Computed values

Ni4PtSi10 (space group R-3m) by GGA-PBEsol -> crystallographic density Dx 5.747 g cm⁻³, average distance from each atom to its closest neighbor 2.333 Å, a-axis length 3.873 Å, c 47.42 Å, ⟨dNN⟩ (Pt site, 8-fold coordination) 2.464 Å
ordered EuGa0.5Al1.5 (space group R-3m), -1.5% biaxial strain parallel to (0001) by GGA-PBEsol -> mean atomic volume 20.2 A^3/atom
InAsSTe2, sheet by PET-OMAD-S (machine-learned potential) (remark: without LO-TO splitting) -> highest Γ-point phonon frequency 236 cm^-1
ZrTi4N5 (space group Immm) by GGA-PBEsol -> mean density of states in a window of roughly ±0.2 eV centred on EF 0.397 states/eV per atom
ordered W0.25Mo0.75O3, sheet, +0.5% in-plane uniaxial strain perpendicular to the shortest lattice vector by r²SCAN (remark: doubtful) -> conduction band minimum below the vacuum level 7.99 eV
SbVSe4, sheet, in-plane uniaxial ε = +1.6%, ⊥ shortest lattice translation, other dimensions kept constant by LDA -> WF 5.39 eV
Ti2ThO6 (space group C2/m), [001] axis strained by +3%, remaining dimensions unchanged by HSE03 -> theoretical minimum direct band gap 4.621 eV
CoRu (space group Pm-3m) by BLYP -> mean density of states in a window of roughly ±0.2 eV centred on EF 1.765 states/eV per atom, average Fermi velocity 3.120 10⁵ m/s, spin polarization near the Fermi level -50.83 %, maximum spin magnetic moment on a single atom 1.375 μB
IrMoWO9 (space group P4mm) by GGA-PBE (remark: doubtful: it includes the strain energy of another functional's geometry) -> E_form -1.49 eV/atom
VSSe (space group P3m1), in the unit cell of SnSSe by LDA -> mean density of states in a window of roughly ±0.2 eV centred on EF 1.197 states/eV per atom, spin polarization near the Fermi level 86.24 %, maximum spin magnetic moment on a single atom 1.481 μB
Sn2GeSi2 (space group R3m), +2% biaxial strain in the (0001) plane by PET-MAD-S 1.6 (machine-learned potential) -> strain-induced change in total energy 7.585 meV per atom, average of the two in-plane principal stresses (tension taken as positive) 2.264 GPa
tetragonal CuI by PBE+D3(BJ) -> crystallographic density Dx 6.356 g cm⁻³, average distance from each atom to its closest neighbor 2.645 Å, a-axis length 4.011 Å, c 6.184 Å, shortest Cu–X distance (X any atom) 2.645 Å [measured: CuI (phase not stated): density 5.67 g/cm³ (cubic crystals)]
Si3P4 (space group P6_3/m), under 4 GPa by HSE06+D3(BJ) -> theoretical bandgap 0.59 eV
rock-salt HfC, [001] axis strained by +2%, remaining dimensions unchanged by PET-MAD-S 1.6 (machine-learned potential) (remark: without LO-TO splitting) -> highest Γ-point phonon frequency 417 cm^-1
KLuS2 (space group R-3m), +3% biaxial strain in the (10-10) plane, other dimensions held by GGA-PBEsol (remark: without LO-TO splitting) -> highest Γ-point phonon frequency 267 cm^-1 [measured: unstrained KLuS2 (R-3m): highest zone-centre phonon 287 cm⁻¹ (single crystal, 300 K, Raman)]
galena (PbS) (space group Fm-3m), at 1.5 GPa by PET-OMAD-S (machine-learned potential) (remark: without LO-TO splitting) -> highest Γ-point phonon frequency 89 cm^-1 [measured: PbS (Fm-3m) at ambient pressure: highest zone-centre phonon 65 cm⁻¹ (at 300 K)]
SrCaTiSnO6 (space group P4mm) by SevenNet-l3i5+D3(BJ) (machine-learned potential) -> lowest Γ-point phonon frequency excluding acoustic modes (imaginary reported as negative) -124.7 cm^-1
L12 Co3Nb, under 7.5 GPa by GGA-PBEsol -> mean atomic volume 11.3 A^3/atom
GaAg2Ba (space group R-3m) by GGA-PBEsol -> mean density of states in a window of roughly ±0.2 eV centred on EF 0.549 states/eV per atom
BiCuAuAg (space group P3m1), in the unit cell of AgAuCuSn by GGA-PBE (remark: doubtful) -> average Fermi velocity 9.924 10⁵ m/s
InAu (space group Pm-3m) by GGA-PBE -> crystallographic density Dx 12.07 g cm⁻³, average distance from each atom to its closest neighbor 3.031 Å, a-axis length 3.500 Å, shortest Au–X distance (X any atom) 3.031 Å
Au3Se2 (space group P-42_1m) by GGA-PBEsol -> mean atomic volume 21.8 A^3/atom
ordered W0.5Mo0.5Se2, sheet by GGA-PBE (remark: doubtful) -> electron effective mass m* 0.67 m₀
In2AlAs3 (space group P3m1) by GLLB-SC -> theoretical minimum direct band gap 0.827 eV